ordered LaI1.5Cl1.5 (space group P-6); HSE; computed Eg^dir 3.85 eV; computed fundamental gap including spin–orbit effects 3.55 eV; computed minimum vertical band gap in the presence of SOC 3.55 eV
Sr2ScRhO6 (space group Fm-3m); HSE; computed Eg^dir 0.10 eV
Ag2NiInF7 weberite; HSE; computed Eg^dir 3.29 eV
Ba2ScO3F (space group P4/nmm); HSE; computed Eg^dir 5.25 eV; computed fundamental gap including spin–orbit effects 5.00 eV
NdPmAl2O6 (space group Imm2); r²SCAN (remark: 4f levels left out); computed Eg^dir 4.39 eV
Cs2AgZnF6 (space group I4/mmm); HSE; computed Eg^dir 1.35 eV
RbLiBeCl4 (space group P21/m); r²SCAN; computed Eg^dir 5.94 eV
AgAlCl4 (space group I-4); HSE; computed Eg^dir 5.32 eV; computed fundamental gap including spin–orbit effects 5.11 eV
Si (space group C2/m); HSE; computed Eg^dir 1.10 eV; computed fundamental gap including spin–orbit effects 0.81 eV; vs experiment: Si (diamond structure, Fd-3m): band gap = 1.1 eV (0 K); Si (phase not stated): smallest direct gap = 3.4 eV (4.2 K, at the Γ point)
ordered Ga1.5Al0.5O3 (space group P-1); GW (G0W0@r2SCAN); computed Eg^dir 5.57 eV; VBM quasiparticle weight Z 0.79; renormalisation factor Z at the conduction-band minimum 0.85; computed fundamental gap including spin–orbit effects 5.54 eV; computed minimum vertical band gap in the presence of SOC 5.57 eV; vs experiment: Ga1.5Al0.5O3 (alloy, monoclinic beta, C2/m): band gap = 5.15 eV (film, XPS energy loss onset)
NaCaB5O6(OH)6·5H2O (space group P-1); HSE; computed Eg^dir 7.23 eV; computed fundamental gap including spin–orbit effects 7.18 eV
CsRbAuBr (space group R3m); r2SCAN+rVV10; computed Eg^dir 3.36 eV; computed fundamental gap including spin–orbit effects 3.10 eV